Computed values

formula	symmetry	system	method	remark	result	lab value
PbNb2CCl2	#164	-	r2SCAN+rVV10	-	formation energy from the elements -1.02 eV atom⁻¹	-
Pt2Pb	#139	-	r2SCAN+rVV10	-	formation energy from the elements -0.04 eV atom⁻¹	-
CaMg2Si3	#191	wavelength: 250, thickness: 10	PBEsol, for the best-conducting or the mean polarisation	-	lowest plasmon energy for the electric field along the most conductive direction or averaged over directions 13.84 eV	-
NaMnP	P4/nmm	-	DFT (r2SCAN)	-	cell volume per atom 18.7 Å³/atom	-
KNi2Se3	#166	-	DFT (r2SCAN)	-	formation energy from the elements -0.64 eV atom⁻¹	-
LiAgSn2Te3	#160	-	DFT (PBE)	-	crystal density 5.93 g/cm^3; decomposition energy ΔE_d (compound minus competing phases) 13 meV per atom; cohesive energy (E_coh) 2.92 eV atom⁻¹	-
KIrB	P4/nmm	wavelength: 633, thickness: 10	DFT (PBEsol)	-	lowest plasma energy ħω_p over all polarisations 1.24 eV; middle principal plasma frequency normalised by the highest 1; reflectance at 633 nm 20 %; localized surface plasmon resonance quality factor −ε_1/ε_2 at 633 nm 0.00; L* 52; color coordinate a* -5	-
BaGe2As2	#105	-	DFT (r2SCAN)	-	cell volume per atom 26.9 Å³/atom	volume 26.26 Å³/atom (diffraction)
KCu8Se8	#139	-	r2SCAN+rVV10, for the best-conducting or the mean polarisation	-	lowest plasmon energy for the electric field along the most conductive direction or averaged over directions 2.08 eV	-
Ca3Ga8	#71	-	DFT (r2SCAN)	-	net magnetization 0.00 μ_B/atom	-
MgPtAl2	#225	-	DFT (r2SCAN)	-	crystal density 7.49 g/cm^3; decomposition energy ΔE_d (compound minus competing phases) 266 meV per atom; cohesive energy (E_coh) 4.15 eV atom⁻¹; Fermi-level density of states 0.50 per eV per atom	-
KCuZnTe2	#8	-	r2SCAN+rVV10	-	net magnetization 0.00 μ_B/atom	-
CsNbS2	P63/mmc	-	DFT (r2SCAN)	-	crystal density 5.31 g/cm^3; decomposition energy ΔE_d (compound minus competing phases) 144 meV per atom; cohesive energy (E_coh) 4.53 eV atom⁻¹	-
Ta2CrB6	#191	-	DFT (PBEsol)	-	net magnetization 0.17 μ_B/atom	-
KI3Br3	P1	-	r2SCAN+rVV10	-	crystal density 4.12 g/cm^3; decomposition energy ΔE_d (compound minus competing phases) 37 meV per atom; cohesive energy (E_coh) 1.98 eV atom⁻¹	-
Ca4BiSbO	#107	-	DFT (r2SCAN)	without LO-TO splitting	highest-frequency Γ mode without LO–TO splitting 327 cm-1	-
K2(NH3)H2	#8	-	hybrid DFT (HSE06)	-	calculated E_g (direct) 4.56 eV	-
Ba4Ti3GeO12	#160	-	DFT (r2SCAN)	-	formation energy from the elements -3.14 eV atom⁻¹	-
RbCaBi	#62	-	DFT (r2SCAN)	-	cell volume per atom 39.9 Å³/atom	-
Pb3CdO4	#176	-	DFT (r2SCAN)	-	crystal density 7.30 g/cm^3; decomposition energy ΔE_d (compound minus competing phases) 61 meV per atom; cohesive energy (E_coh) 3.80 eV atom⁻¹	-
B2 MgRh	-	-	DFT (r2SCAN)	-	crystal density 7.17 g/cm^3; decomposition energy ΔE_d (compound minus competing phases) -80 meV per atom; cohesive energy (E_coh) 4.04 eV atom⁻¹; Fermi-level density of states 0.45 per eV per atom	-
RaPbHf2S6	R3	-	r2SCAN+rVV10	-	net magnetization 0.00 μ_B/atom	-
SrPbS2	#141	-	r2SCAN+rVV10	-	cell volume per atom 26.8 Å³/atom	-
V6IrGa	#200	-	DFT (r2SCAN)	-	crystal density 8.79 g/cm^3; cohesive energy (E_coh) 5.16 eV atom⁻¹; Fermi-level density of states 0.93 per eV per atom	-